monoclinic ordered Sn0.25Ge0.75O2 (space group C2/m) (-1% biaxial strain in the (001) plane) was studied in PBE0@PBE, where its computed band gap E_g equals 3.51 eV.
Within DFT-PBE, cubic V6OsGe (space group Pm-3) (-1.5% uniaxial strain along [110]) is found to have a computed band gap E_g of 0.00 eV.
Within AM05, monoclinic MoPt5 (space group Cm) is found to have a computed band gap E_g of 0.00 eV.
tetragonal NdZn2Si2 (space group I4/mmm) (at 4 GPa) was studied in DFT (LDA), where its computed band gap E_g equals 0.00 eV.
Within WC, a 2D form of CdBrI (+1.6% biaxial strain in its plane) is found to have a computed band gap E_g of 2.78 eV.
trigonal Sb4NI (space group P3m1) was studied in rev-vdW-DF2, where its computed band gap E_g equals 0.00 eV.
Within HSE06@PBE, orthorhombic tantalum pentoxide (space group Pmmn) (+2.25% biaxial strain in the (001) plane) is found to have a computed band gap E_g of 3.94 eV. Measurements on unstrained Ta2O5 (phase not stated) find a band gap of 3.9 eV.
Within HSE06@PBE, rhombohedral ordered Ge1.5Si1.5N4 (space group R3) (-3.6% biaxial strain in the (0001) plane, other dimensions held) is found to have a computed band gap E_g of 5.03 eV.
Within PBE0@PBE, orthorhombic AgAuS (space group Cmcm) (-0.75% biaxial strain in the (001) plane) is found to have a computed band gap E_g of 1.82 eV.
BaPbZr2O6 (space group P4/mmm) was studied in DFT-PBEsol (remark: doubtful), where its computed band gap E_g equals 3.30 eV.
hexagonal ordered W0.5Mo0.5Te2 (space group P-6m2) (+0.5% biaxial strain in the (0001) plane) was studied in GW (G₀W₀@PBE), where its computed band gap E_g equals 1.03 eV.
InGaN2 (space group P3m1) was studied in DFT-HSE06, where its computed band gap E_g equals 1.06 eV. Experiment gives In0.5Ga0.5N (alloy, wurtzite, P63mc) a band gap of 1.75 eV (film, 295 K, optical absorption).
Within DFT-PBEsol, orthorhombic Lu3La3Ga2O10 (space group Fmm2) (on the lattice of Eu3La3Ga2O10) is found to have a computed band gap E_g of 0.81 eV.
PdAuSn8 (space group C222) (+1.6% uniaxial strain along [010]) was studied in DFT-PBE, where its computed band gap E_g equals 0.00 eV.
orthorhombic RuNi3 (space group Pmmn) (+3.38% shear strain between [001] and [100]) was studied in DFT-PBE, where its computed band gap E_g equals 0.00 eV.
trigonal SnPBr (space group P3m1) (at 0.5 GPa) was studied in HSE06@PBE, where its computed band gap E_g equals 1.18 eV.
rhombohedral BaTiO3 (space group R3m) was studied in GW (G₀W₀@PBE), where its computed band gap E_g equals 4.25 eV. Experiment gives BaTiO3 (perovskite) a band gap of 3.2 eV (approximate, undoped).
Within rev-vdW-DF2, trigonal ordered TiS1.5Se0.5 (space group P3m1) (+0.75% biaxial strain in the (0001) plane) is found to have a computed band gap E_g of 0.00 eV.
willemite-II silicon nitride was studied in PBE+D3, where its computed band gap E_g equals 4.11 eV. Experiment gives Si3N4 (amorphous) a band gap of 5.0 eV (stoichiometric).
Within DFT-PBEsol, tetragonal CuZnCr4O8 (space group I-4m2) (+2.4% biaxial strain in the (100) plane) is found to have a computed band gap E_g of 0.00 eV.
cubic K2TaBiO6 (space group Fm-3m) was studied in DFT-PBEsol, where its computed band gap E_g equals 0.66 eV.
Within DFT (LDA), Si3C2Ge (space group Cm) is found to have a computed band gap E_g of 0.00 eV.
Within DFT (LDA), tetragonal SnPbSeTe (space group P4/nmm) is found to have a computed band gap E_g of 0.00 eV.
cubic lead titanate (started as Pmmm) was studied in DFT-HSE06, where its computed band gap E_g equals 2.68 eV.
Within HSE06@PBE, tetragonal AgInI2 (space group I4/mcm) (+2% biaxial strain in the (110) plane, other dimensions held) is found to have a computed band gap E_g of 1.48 eV.
tetragonal ordered Cd0.2Mg0.8O (space group I-4m2) was studied in B3LYP, where its computed band gap E_g equals 3.77 eV.
Within DFT-PBE, orthorhombic MgHg2ZnO4 (space group Pmmm) (at 16 GPa) is found to have a computed band gap E_g of 0.00 eV.
rhombohedral Li2TaNbO6 (space group R3) was studied in mBJ, where its computed band gap E_g equals 4.43 eV.
Within HSEsol, a 2D form of hafnium disulfide (+1% uniaxial strain along a shortest lattice vector) is found to have a computed band gap E_g of 2.09 eV.
Within revPBE, monoclinic In2Ga4P5As (space group Cm) is found to have a computed band gap E_g of 0.76 eV.
trigonal TaSn2S3Se3 (space group P3m1) was studied in optB88-vdW, where its computed band gap E_g equals 0.00 eV.
VMoN2 (space group P-6m2) (+1% biaxial strain in the (0001) plane) was studied in DFT (LDA), where its computed band gap E_g equals 0.00 eV.